Calculated properties

* 3R-NbS2: r2SCAN+D3(BJ) lattice parameter a 3.329 Å, length of lattice vector c 18.14 Å, crystallographic density Dx 4.492 g/cm³, ⟨dNN⟩ 2.470 Å, shortest center-to-vertex distance in the Nb coordination polyhedron 2.468 Å, first-shell Nb bond distance (max.) 2.472 Å; vs observed: a = 3.33, c = 17.81 Å (3R), density 4.4 g/cm³ (rhombohedral, 298 K)
* Pb2RuTaO6 (P4/mmm), at 5 GPa: DFT-r2SCAN lattice parameter a 3.990 Å, length of lattice vector c 7.952 Å, crystallographic density Dx 10.39 g/cm³, ⟨dNN⟩ 2.113 Å, shortest center-to-vertex distance in the Ru coordination polyhedron 1.995 Å, first-shell Ru bond distance (max.) 2.025 Å
* Sr3Al3Si2SbO14 (P321), under biaxial strain of -0.75% in the (0001) plane: DFT-HSE06 lattice parameter a 8.165 Å, length of lattice vector c 5.047 Å, crystallographic density Dx 4.250 g/cm³, ⟨dNN⟩ 1.809 Å, shortest center-to-vertex distance in the Sb coordination polyhedron 1.974 Å, first-shell Sb bond distance (max.) 1.974 Å
* Fe-Co-Sn compound Fe2CoSn (F-43m): DFT-PBEsol lattice parameter a 5.893 Å, crystallographic density Dx 9.388 g/cm³, ⟨dNN⟩ 2.552 Å
* Zr4NiIn (P4/mcc), at 6 GPa: DFT-r2SCAN lattice parameter a 6.630 Å, length of lattice vector c 5.419 Å, crystallographic density Dx 7.505 g/cm³, ⟨dNN⟩ 2.713 Å, mean distance between the indium site and the 10 closest atoms 2.928 Å
* Ga3In4As4Sb3 (R3m), under biaxial strain of -1% in the (0001) plane: DFT-r2SCAN lattice parameter a 4.287 Å, length of lattice vector c 74.52 Å, crystallographic density Dx 5.600 g/cm³, ⟨dNN⟩ 2.558 Å, shortest center-to-vertex distance in the In coordination polyhedron 2.633 Å, first-shell In bond distance (max.) 2.834 Å
* C6FI2N3O6 (C2), at 1 GPa: HSE06+D3 lattice parameter a 10.50 Å, b-axis length 8.558 Å, length of lattice vector c 6.253 Å, crystallographic density Dx 2.892 g/cm³, ⟨dNN⟩ 1.371 Å, shortest center-to-vertex distance in the C coordination polyhedron 1.310 Å
* Ag3Zn6Ga2BO12 (I222), under biaxial strain of +0.75% in the (010) plane: DFT-r2SCAN lattice parameter a 4.858 Å, b-axis length 8.128 Å, length of lattice vector c 14.46 Å, crystallographic density Dx 6.155 g/cm³, ⟨dNN⟩ 1.868 Å, shortest center-to-vertex distance in the Zn coordination polyhedron 1.985 Å
* Ruddlesden–Popper Sr4Cr3O10: DFT-r2SCAN (remark: not the ground state; doubtful: the cell may not be fully relaxed) lattice parameter a 3.813 Å, length of lattice vector c 27.89 Å, crystallographic density Dx 5.460 g/cm³, ⟨dNN⟩ 2.063 Å, shortest center-to-vertex distance in the O coordination polyhedron 1.860 Å, first-shell O bond distance (max.) 2.021 Å
* Ti4VC2N3 (R3m): DFT-r2SCAN lattice parameter a 3.010 Å, length of lattice vector c 36.69 Å, crystallographic density Dx 5.338 g/cm³, ⟨dNN⟩ 2.107 Å
* HfTi5Si4 (hafnium titanium silicide) (P4/m): DFT-r2SCAN lattice parameter a 6.779 Å, length of lattice vector c 3.397 Å, crystallographic density Dx 5.639 g/cm³, ⟨dNN⟩ 2.527 Å
* Mn-Cu-Al compound Mn3CuAl4 (Pmmm): DFT-PBEsol lattice parameter a 2.849 Å, b-axis length 4.176 Å, length of lattice vector c 8.367 Å, crystallographic density Dx 5.609 g/cm³, ⟨dNN⟩ 2.521 Å
* B1 YSe, at 1.5 GPa: DFT-r2SCAN lattice parameter a 5.727 Å, crystallographic density Dx 5.937 g/cm³, ⟨dNN⟩ 2.863 Å, shortest center-to-vertex distance in the Se coordination polyhedron 2.863 Å, first-shell Se bond distance (max.) 2.863 Å, volume strain εV -1.694 %; vs observed: YSe (Fm-3m) at ambient pressure: a = 5.711 Å
* Ta-W compound Ta7W5 (Cmmm): DFT-r2SCAN lattice parameter a 6.486 Å, b-axis length 19.59 Å, length of lattice vector c 3.228 Å, crystallographic density Dx 17.70 g/cm³, ⟨dNN⟩ 2.786 Å
* Ba2AuO2Br (R-3m): DFT-r2SCAN lattice parameter a 4.339 Å, length of lattice vector c 29.91 Å, crystallographic density Dx 5.963 g/cm³, ⟨dNN⟩ 2.438 Å
* YBO2Se (Cmc2_1), uniaxially strained by -1.2% along [010]: DFT-HSE06 lattice parameter a 5.634 Å, b-axis length 16.37 Å, length of lattice vector c 4.179 Å, crystallographic density Dx 3.632 g/cm³, ⟨dNN⟩ 1.823 Å, shortest center-to-vertex distance in the O coordination polyhedron 1.319 Å; vs observed: YBO2Se (Cmc21): a = 5.662, b = 16.586 Å (on the paper's own axes)
* NbSi3C4 (R3m): DFT-r2SCAN lattice parameter a 3.139 Å, length of lattice vector c 31.80 Å, crystallographic density Dx 4.133 g/cm³, ⟨dNN⟩ 1.919 Å
* TiWO4 (C2/m): DFT-r2SCAN lattice parameter a 12.44 Å, b-axis length 3.944 Å, length of lattice vector c 6.426 Å, crystallographic density Dx 6.631 g/cm³, ⟨dNN⟩ 1.887 Å, lattice angle β of the conventional cell 110.0 degrees
* PdPt3Si4 (P-1), -1.5% uniaxial strain along [100]: DFT-r2SCAN lattice parameter a 6.544 Å, b-axis length 6.668 Å, length of lattice vector c 6.987 Å, crystallographic density Dx 11.19 g/cm³, ⟨dNN⟩ 2.418 Å, shortest center-to-vertex distance in the Pt coordination polyhedron 2.403 Å
* C14H12Cl6Si2 (P-1), +1.5% biaxial strain in the (001) plane: HSE06+D3 lattice parameter a 6.536 Å, b-axis length 8.751 Å, length of lattice vector c 9.432 Å, crystallographic density Dx 1.580 g/cm³, ⟨dNN⟩ 1.318 Å, shortest center-to-vertex distance in the C coordination polyhedron 1.082 Å
* SnC9Si2 (P-4m2): DFT-r2SCAN lattice parameter a 2.852 Å, length of lattice vector c 12.78 Å, crystallographic density Dx 4.520 g/cm³, ⟨dNN⟩ 1.732 Å, shortest center-to-vertex distance in the C coordination polyhedron 1.637 Å, first-shell C bond distance (max.) 1.837 Å
* Ti2BiSb3 (titanium bismuth antimonide) (Fmm2), under biaxial strain of +0.5% in the (001) plane: DFT-r2SCAN lattice parameter a 5.866 Å, b-axis length 9.691 Å, length of lattice vector c 9.497 Å, crystallographic density Dx 8.243 g/cm³, ⟨dNN⟩ 2.936 Å, shortest center-to-vertex distance in the Bi coordination polyhedron 2.937 Å
* MgCd4S3Te2 (R3m), uniaxially strained by -3% along [0001]: DFT-HSE06 lattice parameter a 4.368 Å, length of lattice vector c 51.72 Å, crystallographic density Dx 4.811 g/cm³, ⟨dNN⟩ 2.597 Å, shortest center-to-vertex distance in the S coordination polyhedron 2.522 Å, first-shell S bond distance (max.) 2.609 Å
* CaZrSeO6 (P312): DFT-HSE06 lattice parameter a 5.199 Å, length of lattice vector c 4.959 Å, crystallographic density Dx 4.380 g/cm³, ⟨dNN⟩ 1.897 Å, shortest center-to-vertex distance in the O coordination polyhedron 1.795 Å, first-shell O bond distance (max.) 1.795 Å
* SbP (C2/m), at 2 GPa: DFT-r2SCAN lattice parameter a 11.48 Å, b-axis length 3.164 Å, length of lattice vector c 6.036 Å, crystallographic density Dx 4.846 g/cm³, ⟨dNN⟩ 2.378 Å, shortest center-to-vertex distance in the P coordination polyhedron 2.193 Å
* Hf-Rh-Pd-Al compound Hf3Rh2PdAl3 (P-62m): DFT-r2SCAN lattice parameter a 7.133 Å, length of lattice vector c 3.452 Å, crystallographic density Dx 10.14 g/cm³, ⟨dNN⟩ 2.643 Å
* ZnInGeAs3 (Cm), -1.5% biaxial strain in the (001) plane: DFT-r2SCAN lattice parameter a 13.39 Å, b-axis length 4.040 Å, length of lattice vector c 5.888 Å, crystallographic density Dx 5.501 g/cm³, ⟨dNN⟩ 2.451 Å, shortest center-to-vertex distance in the In coordination polyhedron 2.608 Å
* PbCdSn4Se6 (lead cadmium tin selenide) (P2/m), at 6 GPa: DFT-r2SCAN lattice parameter a 7.170 Å, b-axis length 4.128 Å, length of lattice vector c 9.993 Å, crystallographic density Dx 7.120 g/cm³, ⟨dNN⟩ 2.876 Å, mean distance between the selenium site and the 6 closest atoms 2.911 Å
* Hf2PdN (hafnium palladium nitride) (Cmcm), uniaxially strained by +3% along [100]: DFT-r2SCAN lattice parameter a 3.273 Å, b-axis length 16.56 Å, length of lattice vector c 4.473 Å, crystallographic density Dx 13.08 g/cm³, ⟨dNN⟩ 2.368 Å, shortest center-to-vertex distance in the Pd coordination polyhedron 2.685 Å
* LiHg2InSe2S2 (P-4), under biaxial strain of -1% in the (001) plane: DFT-r2SCAN lattice parameter a 5.855 Å, length of lattice vector c 12.04 Å, crystallographic density Dx 5.992 g/cm³, ⟨dNN⟩ 2.503 Å, shortest center-to-vertex distance in the In coordination polyhedron 2.488 Å, first-shell In bond distance (max.) 2.585 Å
* CaVO2 (calcium vanadium oxide) (C2/m): DFT-PBEsol lattice parameter a 5.416 Å, b-axis length 3.228 Å, length of lattice vector c 5.398 Å, crystallographic density Dx 4.615 g/cm³, ⟨dNN⟩ 2.180 Å, lattice angle β of the conventional cell 110.3 degrees
* Ti2AlC MAX phase (P6_3/mmc), uniaxially strained by -3% along [1-100]: DFT-r2SCAN lattice parameter a 2.991 Å, length of lattice vector c 13.79 Å, crystallographic density Dx 4.118 g/cm³, ⟨dNN⟩ 2.271 Å, shortest center-to-vertex distance in the C coordination polyhedron 2.069 Å, first-shell C bond distance (max.) 2.102 Å; vs observed: unstrained Ti2AlC (211 MAX phase, P63/mmc): density 4.1 g/cm³; unstrained Ti2AlC (P63/mmc): a = 3.058, c = 13.649 Å (polycrystal)